First-principles data

GGA-PBEsol predicts that Te(Se) (site 2 of 3) in Ba2GeSe4 (No. 11) (1 in 16) has a calculated widest gap near the Fermi level of 1.183 eV and a calculated gap between filled and empty levels of 1.183 eV.

As measured, undoped AlP (F-43m) has a band gap of 2.45 eV (300 K, indirect absorption edge). r²SCAN predicts that Br(P) in zincblende aluminum monophosphide (No. 216) (3.7% Br) has a calculated widest gap near the Fermi level of 1.910 eV and a calculated gap between filled and empty levels of 0.216 eV.

TPSSh gives Ba(Cs) (site 2 of 3) in Cs3KS2 (No. 115) (1 in 12) a calculated widest gap near the Fermi level of 2.043 eV, a net spin moment of the cell of 1 μB and a largest spin moment on one atom of 0.006 μB.

r²SCAN0 gives Mg(Zn)[0] in Mg2ZnN2 (No. 12) (40-atom cell) a calculated widest gap near the Fermi level of 2.603 eV and a calculated gap between filled and empty levels of 2.603 eV.

Experimentally, BAs (F-43m) has a band gap of 1.8 eV (approximate value). CAM-B3LYP predicts that cubic boron monoarsenide (No. 216) has a calculated widest gap near the Fermi level of 4.622 eV and a calculated gap between filled and empty levels of 4.622 eV.

optB88-vdW predicts that Se(Te)[0] (site 1 of 2) in Zn5Se3Te2 (No. 160) (40-atom cell) has a calculated widest gap near the Fermi level of 0.411 eV and a calculated gap between filled and empty levels of 0.411 eV.

LDA gives HfSSe (No. 2) a calculated widest gap near the Fermi level of 0.612 eV and a calculated gap between filled and empty levels of 0.612 eV.

r²SCAN gives Se(Ge) in Bi2Ge3O9 (No. 176) (1 in 6) a calculated widest gap near the Fermi level of 3.230 eV and a calculated gap between filled and empty levels of 3.230 eV.